Simulation summary

* r-boron nitride, at 1.5 GPa: DFT (LDA) volume 8.3 Å³/atom [experimental value: BN (F-43m) at ambient pressure: volume 5.91 Å³/atom (diffraction)]